{"compound": "Al2BAs3", "space_group": "Imm2", "system": "applied [001]–[100] shear of +1.5%", "method": "PBEsol", "E_strain [meV per atom]": 0.882, "shear stress σs [GPa]": 0.964}
{"compound": "Hf5ScRh4", "space_group": "P4/mmm", "method": "PET-OMat-S (machine-learned potential)", "shear modulus (VRH average) [GPa]": 34.59, "E_VRH [GPa]": 95.54, "elastic tensor component C11 [GPa]": 173.4, "elastic tensor component C12 [GPa]": 147.5, "elastic tensor component C13 [GPa]": 103.8, "elastic tensor component C33 [GPa]": 160.8}
{"compound": "Mn2Pd4InP", "space_group": "R-3m", "method": "MACE-MPA-0 (machine-learned potential)", "shear modulus (VRH average) [GPa]": 15.73, "E_VRH [GPa]": 45.41, "elastic tensor component C11 [GPa]": 175.7, "elastic tensor component C12 [GPa]": 127.3, "elastic tensor component C13 [GPa]": 90.90, "elastic tensor component C33 [GPa]": 232.7}
{"compound": "Cd4HgSe2Te3", "space_group": "R3m", "system": "uniaxial [11-20] strain of +3.6%", "method": "HSE06", "mean lateral strain ε_lat [%]": -1.204}
{"compound": "MnF3", "space_group": "Pm-3m", "system": "ferromagnetic (110) sheets with alternating magnetization", "method": "PBEsol", "volume per atom [Å^3/atom]": 14, "expt.": "MnF3 (C2/c): volume = 12.55 Å³/atom (diffraction)"}
{"compound": "NaCrS2", "space_group": "P-3m1", "method": "revTPSS", "largest local magnetic moment (spin contribution) [μB]": 2.954, "expt.": "NaCrS2 (O3-type layered, rhombohedral, R-3m): ordered moment = 3 μB (for Cr, quoted experimental value)"}
{"compound": "C10H12O8", "space_group": "P-1", "system": "pressurized to 1 GPa", "method": "rVV10", "computed minimum direct band gap [eV]": 2.849}
{"compound": "TaPd2Cu", "space_group": "I4/mmm", "method": "HISS", "remark": "without LO-TO splitting", "highest optical phonon frequency at Γ [cm⁻¹]": 229}